{"compound": "rubidium lithium scandium hydride Rb2LiScH6", "space_group": "Fm-3m", "method": "MACE-MPA-0 (machine-learned potential)", "volume [Å³/atom]": 15}
{"compound": "GeH2Sr3", "space_group": "Cmcm", "method": "r²SCAN+rVV10", "volume [Å³/atom]": 25}
{"compound": "Cu9Ni2Au", "space_group": "P4/mmm", "method": "PBEsol", "volume [Å³/atom]": 12}
{"compound": "FeCoPt2Ni2", "space_group": "P-6m2", "system": "at 2 GPa", "method": "SevenNet-l3i5 (machine-learned potential)", "volume [Å³/atom]": 13}
{"compound": "sodium copper sulfide NaCu3S2", "space_group": "R-3m", "method": "PET-OMat-S (machine-learned potential)", "volume [Å³/atom]": 17}
{"compound": "ordered Sr0.5Ca0.5Bi3", "space_group": "Cmmm", "system": "ordered P4/mmm structure", "method": "MACE-MPA-0 (machine-learned potential)", "volume [Å³/atom]": 32}
{"compound": "Ta-Al compound TaAl5", "space_group": "R32", "method": "HSEsol", "volume [Å³/atom]": 16}
{"compound": "monoclinic C5Nb6", "method": "HISS+SOC", "volume [Å³/atom]": 12, "lab value": "volume 12.00 Å³/atom (diffraction)"}